First-principles data

Calculations on NaZr$_2$S$_4$ (space group R$\bar{3}$m, No. 166) with r2SCAN+rVV10 yield a D$_{calc}$ of 3.79 g/cc, a formation energy with respect to competing phases of 22 meV/atom, a cohesion energy of 5.41 eV per atom and a DOS(E$_F$) of 0.41 per eV per atom. Calculations on K$_4$PbO$_4$ (space group P$\bar{1}$, No. 2) with DFT (PBE) yield a D$_{calc}$ of 3.49 g/cc and a cohesion energy of 3.31 eV per atom. Calculations on pyrochlore AlF$_3$ with DFT (PBE) yield a formation energy per atom of -3.52 eV per atom. In experiments on AlF3 (hexagonal, R-3c), the formation enthalpy is -1510.4 kJ/mol (298 K). Calculations on Cs2CaF4 (space group I4/mmm) with DFT (r2SCAN) yield a magnetic moment of 0.00 μ_B/atom. With r2SCAN+U+rVV10, we obtain for MgTiSeCl$_3$ (space group P2$_1$/m, No. 11) a D$_{calc}$ of 3.13 g/cc and a formation energy with respect to competing phases of 17 meV/atom. With r2SCAN+rVV10, we obtain for CuZr$_2$NbS$_6$ (space group P312, No. 149) a D$_{calc}$ of 4.61 g/cc, a formation energy with respect to competing phases of 88 meV/atom, a cohesion energy of 5.52 eV per atom and a DOS(E$_F$) of 0.45 per eV per atom. Calculations on K$_2$TeI$_6$ (space group P4$_2$/m, No. 84) with r2SCAN+rVV10 yield a mean atomic volume of 45.5 Å³/atom. Calculations on Lu2B4O8(C2O4) (space group P-1) with hybrid DFT (HSE06) yield a theoretical smallest direct band-gap energy E$_g$,dir of 5.48 eV. With DFT (r2SCAN), we obtain for MgAgAu (space group P$\bar{3}$m1, No. 164) a magnetic moment of 0.00 μ_B/atom. Calculations on HfGeTe (space group P4/nmm, No. 129) with DFT (r2SCAN) yield a shear modulus μ of 33 GPa and an elastic modulus of 79 GPa. Calculations on CaBr$_2$ (space group I4$_1$/amd, No. 141) with hybrid DFT (HSE06) yield a theoretical smallest direct band-gap energy E$_g$,dir of 6.16 eV. With DFT (PBE), we obtain for 3R-AgNiO2 (space group R-3m) a largest atom-resolved magnetic moment of 0.67 μ_B, a μ$_{0M}$ of 0.00 T, an unsigned degree of spin polarisation at E$_F$ of 0.0 % and a min(E$_{non}$-FM) − E$_{FM}$ of -6 meV per magnetic atom. In the lab, AgNiO2 (2H delafossite, charge-ordered tripled cell, P6322) shows an ordered moment of 1.552 μB (for Ni, 4 K, neutron powder diffraction). Calculations on LiFe2F6 (space group P42/mnm) with DFT (r2SCAN) yield a theoretical smallest direct band-gap energy E$_g$,dir of 0.37 eV. Calculations on K$_2$PdPt$_3$O$_6$ (space group R$\bar{3}$m, No. 166) with r2SCAN+rVV10 yield a mean atomic volume of 16.8 Å³/atom. Calculations on TlNiO3 (space group P21/c) with r2SCAN+U yield a largest atom-resolved magnetic moment of 1.55 μ_B, a μ$_{0M}$ of 0.22 T and a min(E$_{non}$-FM) − E$_{FM}$ of 10 meV per magnetic atom. With DFT (r2SCAN), we obtain for LuMnCo$_4$ (space group P6/mmm, No. 191) a theoretical band gap of 0.00 eV. Calculations on NbMn$_6$Ge$_6$ (space group Immm, No. 71) with DFT (r2SCAN) yield a largest atom-resolved magnetic moment of 2.46 μ_B, a μ$_{0M}$ of 0.88 T, an unsigned degree of spin polarisation at E$_F$ of 18 % and a min(E$_{non}$-FM) − E$_{FM}$ of 33 meV per magnetic atom. Calculations on Fe$_2$MnAl (space group I4/mmm, No. 139) with DFT (r2SCAN) yield a theoretical band gap of 0.00 eV. With DFT (PBE), we obtain for CsCl-type MnHg (space group Pm-3m) a mean atomic volume of 18.0 Å³/atom. Experimentally, it has a volume of 18.38 Å³/atom (diffraction). With DFT (r2SCAN), we obtain for K4Au7Sn2 (space group R-3m) a D$_{calc}$ of 7.63 g/cc, a formation energy with respect to competing phases of 12 meV/atom, a cohesion energy of 2.97 eV per atom and a DOS(E$_F$) of 0.29 per eV per atom. With DFT (r2SCAN), we obtain for Sr$_3$YV$_2$O$_8$ (space group P4mm, No. 99) a D$_{calc}$ of 5.35 g/cc, a formation energy with respect to competing phases of 18 meV/atom, a cohesion energy of 6.09 eV per atom and a DOS(E$_F$) of 0.20 per eV per atom. Calculations on CaMgZnN$_2$ (space group P3m1, No. 156) with DFT (r2SCAN) yield a formation energy per atom of -0.79 eV per atom. With r2SCAN+D4, we obtain for GaI$_3$ (space group I$\bar{4}$2m, No. 121) a formation energy per atom of -0.53 eV per atom. Experimentally, GaI3 (phase not stated) has a formation enthalpy of -238.9 kJ/mol (298 K). Calculations on Mn$_2$RuOs (space group Fm$\bar{3}$m, No. 225) with DFT (r2SCAN) yield a mean atomic volume of 13.4 Å³/atom.